1. Co1 Ni3 Si4 Ti4 (Pm), uniaxial strain ∥ [010]: -4.5%: PET-OMat-S (machine-learned potential) volume per atom 13 Å3/atom
2. Au3 C6 Li1 N6 Pd1 (P312): PBEsol volume per atom 15 Å3/atom
3. F6 In1 Pd1 (P-1), uniaxial strain ∥ [100]: +1.2%: SevenNet-0 (machine-learned potential) volume per atom 15 Å3/atom
4. Al1 In6 Sb7 (R3m), uniaxial strain ∥ [0001]: +1%: PBEsol volume per atom 34 Å3/atom
5. C1 Se2 (Pa-3), at a pressure of 3 GPa: rVV10 volume per atom 24 Å3/atom
6. B2 C2 Li1 Na1 (P-6m2), uniaxial strain ∥ [0001]: +3%: PBEsol volume per atom 9 Å3/atom
7. F6 In2 Mn1 Zn1 (Fm-3m), uniaxial strain ∥ [110]: -2%: PBEsol+U volume per atom 14 Å3/atom
8. Ir1 Rh5 Ta1 W1 (Amm2): r²SCAN+rVV10 volume per atom 14 Å3/atom
9. C6H6N2O2Se (P-1): r²SCAN+rVV10 volume per atom 10 Å3/atom
10. V2MoS8 (Cmm2): PET-OMAD-S (machine-learned potential) volume per atom 26 Å3/atom
11. CH3PbNO (Pnma): rVV10 volume per atom 14 Å3/atom
12. nevskite (BiSe) (P-3m1), uniaxial strain ∥ [1-100]: +0.75%: vdW-DF3-opt1 volume per atom 29 Å3/atom [measured: unstrained BiSe (Fm-3m): volume = 26.87 Å³/atom (diffraction)]
13. C7 Si2 Ti2 W3 (R3m): PBEsol volume per atom 12 Å3/atom
14. Ca4 Se5 Zn1 (R-3m): PBEsol volume per atom 24 Å3/atom
15. Al5 As6 Ga1 (Pmm2), at a pressure of 2 GPa: GFN1-xTB (tight binding) volume per atom 21 Å3/atom
16. Pd1 Pt5 (C2/m), uniaxial strain ∥ [010]: -2.25%: CHGNet 0.3.0 (machine-learned potential) volume per atom 16 Å3/atom
17. Ag1 I1 O2 Sr2 (R-3m): LDA volume per atom 23 Å3/atom
18. Al5 Mn2 Sc1 (I4/mmm): r2SCAN volume per atom 15 Å3/atom
19. Nb4 P5 (I4/m), under biaxial strain of -1% in the (001) plane: PET-OMat-S (machine-learned potential) volume per atom 17 Å3/atom
20. InGa5BAs7 (R3m): r2SCAN volume per atom 22 Å3/atom
21. Al1 As2 Ga3 P2 (Cm): PBEsol+D3 volume per atom 21 Å3/atom
22. Cr1 N4 Nb2 Ta1 (R3m): r2SCAN volume per atom 10 Å3/atom
23. La5SbBi4 (I4/m): PBEsol volume per atom 35 Å3/atom
24. In1 Mn1 Nb6 (Pm-3): PET-OMat-S (machine-learned potential) volume per atom 18 Å3/atom